Within SevenNet-0 (machine-learned potential), Nb3AsP2 in Cm (Cm order with 50% unlike pairs) is found to have a mean atomic volume of 16.9 Å3/atom.
Within optB86b-vdW, AsBiGa2 in P-4m2, #115 (at 2 GPa) is found to have a mean atomic volume of 22.0 Å3/atom.
Within PBE, BaBiHfNaO6 in F-43m, #216 is found to have a mean atomic volume of 14.7 Å3/atom.
As measured, CrLiS2 (P-3m1) has a volume of 15.57 Å³/atom (diffraction). Within CHGNet 0.3.0 (machine-learned potential), CrLiS2 in P-3m1, #164 (remark: not the ground state) is found to have a mean atomic volume of 16.0 Å3/atom.
In the lab, InAs (F-43m) shows a volume of 27.79 Å³/atom (diffraction). indium arsenide (InAs) in Pa-3, #205 was studied in GFN1-xTB (tight binding), where its mean atomic volume equals 24.0 Å3/atom.
Within PBEsol, Ta3NbO10 in Amm2 (-3.6% biaxial strain in the (001) plane) is found to have a mean atomic volume of 16.4 Å3/atom.
Within GFN1-xTB (tight binding), N6SnTi5 in C2/m, #12 (+4.5% biaxial strain in the (001) plane) is found to have a mean atomic volume of 9.3 Å3/atom.
Within SevenNet-0 (machine-learned potential), Cd2HfO6Pb in I4/m, #87 is found to have a mean atomic volume of 13.7 Å3/atom.